The (110) surface of ZrPtSn in F-43m (9.1 Å film) was studied in r²SCAN+D3(BJ) (remark: doubtful: it includes the strain energy of another functional's geometry), where its surface formation energy equals 2.17 J/m². Within HSE06, CdRh2O4 in Fd-3m is found to have a calculated E_gap of 2.85 eV. A nanosheet of In1 Te1 in P-6m2, No. 187 (3 layers thick) was studied in HSE06@PBE, where its calculated E_gap equals 1.14 eV. Measurements on In1 Te1 (P63/mmc) find a band gap of 2.1 eV (film, 1 layer, scanning tunnelling spectroscopy). The (11-20) surface of CuPt-ordered InGaAs2 in R3m (6.2 Å film) was studied in PBE, where its E_vac − E_VBM equals 4.85 eV. Within PBE, Cs2 K1 O8 Sc1 V2 in P3m1, No. 156 is found to have a Cs3ScV2O8–K3ScV2O8 mixing energy (P-3m1 endmembers as reference) of -2.422 meV per atom. Cd1 In4 O8 Zn1 in F-43m, No. 216 was studied in PBE+D3(BJ), where its calculated max. energy gap near EF equals 0.957 eV and its calculated HOMO-LUMO energy gap ΔEHL equals 0.957 eV. Within r2SCAN, C on the N site in Co2 Mn2 N1 in Cmmm, No. 65 (1/5 substitution) is found to have an electronic density of states near the Fermi level (within about 0.4 eV) of 0.570 states/eV per atom, a spin polarisation near the Fermi level of -14.15 %, a total spin moment per cell of 39.75 μ_B and a largest local magnetic moment (spin contribution) of 2.528 μ_B. The neutral Si vacancy (next to 1 Co and 3 Ni) in Co1 Ni1 Si4 in C2/m, No. 12 (36-atom supercell) was studied in PBE, where its average nearest-neighbor outward relaxation at the defect site equals -0.048 angstrom and its greatest distance moved by any host atom equals 0.072 angstrom. Au1 Cu1 Sn2 in P-3m1, No. 164 was studied in PET-OMAD-S (machine-learned potential), where its V/N equals 20.3 Å³/atom. The neutral O vacancy (next to 1 Si) in Ge1 Hf2 O8 Si1 in I-4, No. 82 (24-site supercell, all Δμ = 0 relative to the elemental phases) was studied in PBEsol (remark: doubtful), where its ΔEf equals 5.96 eV. Within HSEsol, Ge2 Pb1 S2 Se2 Sn1 in P1, No. 1 (remark: doubtful: it includes the strain energy of another functional's geometry) is found to have a SnGe3Se2S2–SnPb3Se2S2 mixing energy (Pm endmembers as reference) of 8.255 meV per atom. Within PBEsol, antiferrodistortive SrTiO3 is found to have an average ε∞ of 6.374, an isotropically averaged refractive index n(λ → ∞) of 2.525 and a birefringence n∥ − n⊥ relative to the optic axis of 0.006. Measurements on SrTiO3 (Pm-3m) find an electronic permittivity of 6.1 (from refractive index squared). Measurements on SrTiO3 (cubic, Pm-3m) find a refractive index of 2.409 (at 589 nm, synthetic). Measurements on SrTiO3 (phase not stated) find a size of the birefringence of 0.001 (single crystal, 99% 18O-substituted, ferroelectric, approximate low-temperature maximum, zero field, rotating analyzer). the Hg3 S2 Se1(010) surface in Cm, No. 8 (12.6 Å thick film) was studied in PBE+D3, where its E_vac − E_VBM equals 5.49 eV. pyrite-type PdAs2 was studied in PBE, where its electronic density of states near the Fermi level (within about 0.4 eV) equals 0.268 states/eV per atom. Within PBE, the Ni2 Pt1(10-11) surface in P-3m1, No. 164 (10.7 Å thick film) (remark: doubtful: it includes the strain energy of another functional's geometry) is found to have a surface formation energy of 2.37 J/m². Within LDA, Ge2S3Se in R-3m is found to have an E_f of -0.29 eV per atom. A neutral Ti vacancy in ε-Ti2N in P42/mnm (24-atom cell) was studied in revPBE, where its electronic density of states near the Fermi level (within about 0.4 eV) equals 0.627 states/eV per atom. Bi on the Te site in Se3 Te1 W2 in P3m1, No. 156 (1/4 substitution) was studied in MACE-MPA-0+D3(BJ) (machine-learned potential), where its substitution energy equals 0.53 eV. Within PBE, Bi substituting for Ge (site 2 of 2) in HfZrGe2O8 in I-4 (1 in 4) is found to have a total spin moment per cell of 0.957 μ_B and a largest local magnetic moment (spin contribution) of 0.145 μ_B. ScNbS4 in P2/m was studied in PBEsol (remark: doubtful: it includes the strain energy of another functional's geometry), where its E_f equals -1.33 eV per atom. Ge1 Hf1 O8 Si1 Zr1 in I-4m2, No. 119 was studied in PBE, where its V/N equals 11.5 Å³/atom. Within PBE+D3(BJ), a neutral S-on-Te antisite in Nb1 S2 Te2 W1 in P-6m2, No. 187 (24-atom supercell) (remark: doubtful) is found to have an electronic density of states near the Fermi level (within about 0.4 eV) of 0.510 states/eV per atom. Within MACE-MPA-0 (machine-learned potential), a neutral As-on-P antisite in In4PAs3 in P3m1 (32-atom cell, from the pure elements) is found to have a ΔEf of -0.10 eV. Within MACE-MPA-0 (machine-learned potential), the neutral Sc vacancy in Sc1 Sn3 in P63/mmc, No. 194 (scandium-rich, 24 atoms/cell) is found to have a ΔEf of 1.32 eV. Within PBEsol, the (010) surface of PbSO3 in P21/m (8.0 Å film) is found to have an E_vac − E_VBM of 6.02 eV. Within PBE, As3 P1 Zr2 in Pm, No. 6 is found to have a cell length a of 6.769 angstrom, a unit-cell parameter b of 3.669 angstrom, a unit-cell parameter c of 9.045 angstrom and an angle between the a and c axes of the conventional cell of 90.26 °. Within LDA, Ga2 N3 Sc1 in P3m1, No. 156 is found to have a cell length a of 3.240 angstrom and a unit-cell parameter c of 15.76 angstrom. A nanosheet of Al1 Cl3 in C2/m, No. 12 (2 layers thick) was studied in PET-MAD-S 1.6+D3(BJ) (machine-learned potential), where its cleaving energy equals 0.22 J/m². Within PET-OMAD-S (machine-learned potential), AlBP2 in C2/m is found to have an E_f of -0.21 eV per atom. A (110) film of GaAs (about 10 Å thick) was studied in PBEsol, where its electron affinity equals 4.26 eV. Within HSE06, the (110) surface of antifluorite K2O in Fm-3m (6.7 Å film) is found to have a calculated E_gap of 1.89 eV. Within PBE, the Hg1 Te2 Zn1(11-20) surface in R3m, No. 160 (8.9 Å thick film) (remark: doubtful: it includes the strain energy of another functional's geometry) is found to have a surface formation energy of 0.17 J/m².